Computed values

BeTe [F-43m], at 600 K / DFT-r2SCAN / frequency ω at which the normalized cumulative κL reaches 50%: 90 cm-1 / frequency ω at which the normalized cumulative κL reaches 90%: 126 cm-1
CsNaSnO3 (cesium sodium tin oxide) [Cmcm, orthorhombic], Cs 3d XPS peak, reference: caesium, in space group 229 / DFT-r2SCAN / EB referred to the valence-band maximum (VBM): 723.27 eV / core-level ΔEb: -3.33 eV / initial-state contribution to the core-level shift: -4.52 eV / screening correction to the initial-state core-level shift: 1.19 eV
Ba-Ca-Bi compound Ba2Ca3Bi4 [P2_1/c, monoclinic] / r²SCAN + SOC (remark: The undoped crystal's own electrons and holes change the coefficient by 10 μV/K or more up to 10¹⁸ per cm³ at 300 K, up to 10¹⁹ at 600 K and up to 10²⁰ at 900 K, and the second set's often at heavier doping and lower temperature too. Those values hang on the gap, and on giving electrons and holes the same relaxation time. r2SCAN usually makes a gap too narrow. HSE06 gives these bands a gap of 0.31 eV) / Seebeck coeff. (intrinsic, 3rd most conductive direction, 300 K): -1 uV/K / Seebeck coeff. (intrinsic, 3rd most conductive direction, 600 K): -77 uV/K / Seebeck coeff. (intrinsic, 3rd most conductive direction, 900 K): -99 uV/K
CaIn2Te4 (calcium indium telluride) [Cccm, orthorhombic] / r²SCAN+rVV10 (remark: without LO-TO splitting) / highest Γ-point phonon frequency: 200 cm-1
V2OF5 [P1, triclinic], at T = 300 K / r²SCAN+U / a-axis phonon thermal conductivity κph: 5.7 W/(m·K) / phonon thermal conductivity along b: 5.8 W/(m·K) / lattice part of the thermal conductivity along c: 7.2 W/(m·K)
As2SeS2 [P2_1/c, monoclinic] / r²SCAN+rVV10 / formation enthalpy: -0.15 eV atom⁻¹
LaRhTe (lanthanum rhodium telluride) [F-43m, cubic] / r²SCAN+rVV10 and r²SCAN / longitudinal e_max: 0.17 C m⁻² / maximum d33 over all directions: 3.6 pC/N / max. piezo charge constant d (shear mode): 6.2 pC/N / absolute hydrostatic piezoelectric constant dh: 0.0 pC/N / maximum longitudinal piezoelectric voltage coefficient g33*: 18.1 mV m/N / maximum piezoelectric coupling k² for the thickness mode: 0.1 %
rhombohedral La2NiMnO6 [R-3] / r²SCAN+U / magnetization M: 0.50 Bohr magnetons per atom [experiment: La2NiMnO6 (P21/c): saturation moment per atom = 0.424 μB (polycrystal, magnetisation at 5 K and 5 T)]
LaCuW2O8 (lanthanum copper tungsten oxide) [P-1, triclinic] / DFT-r2SCAN (remark: has imaginary modes; without LO-TO splitting) / highest Γ-point phonon frequency: 908 cm-1
SnInSbSe [R3m, rhombohedral] / r²SCAN + SOC (remark: The undoped crystal's own electrons and holes change the coefficient by 10 μV/K or more up to 10²⁰ per cm³ at 300 K, up to 10²⁰ at 600 K and up to 10²¹ at 900 K, and the second set's often at heavier doping and lower temperature too. Those values hang on the overlap, and on giving electrons and holes the same relaxation time. r2SCAN can close a real gap. HSE06 gives these bands no gap) / S (undoped, τ ∝ 1/DOS, 300 K): -51 uV/K / S (undoped, τ ∝ 1/DOS, 600 K): -58 uV/K / S (undoped, τ ∝ 1/DOS, 900 K): -48 uV/K
GaNi2SbO6 [R3, rhombohedral] / r²SCAN+U and HSE06 / square of the largest thickness-shear coupling factor k: 4.1 % / maximum effective transverse piezoelectric coefficient e31,f: 0.62 C m⁻² / highest piezoelectric harvester figure of merit: 3.9 GPa
Nb2Co2GaBi [I-42d] / DFT-r2SCAN / Bi c-axis RMS displacement at 298 K: 0.063 angstrom / u_rms,⊥c(Bi, 298 K): 0.059 angstrom